Calculations on CdP2 (Pna2_1) with DFT-HSE06 yield an average volume per atom of 23.4 A^3/atom. Measurements on it find a volume of 23.07 Å³/atom (diffraction).